DFT results

When the (11-20) surface of PtNi3Al6 (P3m1) (8.1 Å film) is calculated with r2SCAN meta-GGA, the nearest-neighbor distance averaged over all atoms is 2.414 Å, the distance between the top and bottom atomic planes of the slab is 6.251 Å and the closest atom–atom distance is 2.362 Å.
We ran r2SCAN meta-GGA on As2 Ga3 In1 P2 (Amm2, #38) and found that its lattice parameter a is 4.013 Å, its unit-cell parameter b is 8.009 Å and its cell length c is 11.37 Å.
When a neutral Mo vacancy in Nb4MoCN4 (P3m1) (40-atom cell, from the pure elements) is calculated with MS-PBEl (remark: doubtful: it includes the strain energy of another functional's geometry), the formation enthalpy is 4.84 eV.
We ran rev-vdW-DF2 on Cu4 Pd1 Sb1 (F-43m, #216) and found that its near-Fermi-level density of states (DOS, window half-width ≈ 0.4 eV) is 0.416 states/eV per atom.
We ran DFT (PBEsol) on Bi substituting for Ag in orthorhombic AgCNS (1 in every 8 substituted) and found that its calculated largest energy gap near the Fermi level is 1.065 eV and its calculated energy separation between the highest filled and lowest empty states is 1.065 eV. Measurements on AgCNS (C2/c) find a band gap of 3.4 eV (powder, nanostructure, diffuse reflectance).
We ran GAM on Cd substituting for In in HInO2 (P213) (1 in 8) and found that its total magnetization of the cell is 1 μ_B and its highest spin magnetic moment among all atomic sites is 0.168 μ_B.
When neutral interstitial Li in Mn3 O8 Te1 (P2, #3) (24 atoms per supercell) is calculated with HSE06 hybrid DFT, the near-Fermi-level density of states (DOS, window half-width ≈ 0.4 eV) is 0.052 states/eV per atom, the spin polarization near E$_{F}$ is 100 %, the total magnetization of the cell is 23 μ_B and the highest spin magnetic moment among all atomic sites is 3.557 μ_B.
We ran optB88-vdW on the (001) facet of NiSiO$_{3}$ (nickel metasilicate) (C2/c, #15) (d$_{slab}$ = 9.7 Å) (remark: doubtful: the cells may differ in a second way, such as a distortion that only some of them made, so their differences needn't come from the stated change) and found that its E$_{vac}$ − E$_{CBM}$ is 5.91 eV.
When Hf1 Ir4 Zn2 Zr1 (I-4m2, #119) is calculated with MACE-MPA-0 (machine-learned potential), the heat of formation is -0.63 eV/atom.
We ran r2SCAN meta-GGA on Mo1 Nb2 Ti1 (Fm-3m, #225) and found that its calculated E$_{g}$ is 0.00 eV.
When Al substituting for Au in Au2 Te2 Y7 (Imm2, #44) (1 in every 6 substituted) is calculated with r2SCAN+rVV10+SOC, the near-Fermi-level density of states (DOS, window half-width ≈ 0.4 eV) is 0.848 states/eV per atom.
We ran r2SCAN meta-GGA on Bi1 Si1 Sn1 (Cm, #8) and found that its K$_{0}$ is 26 GPa.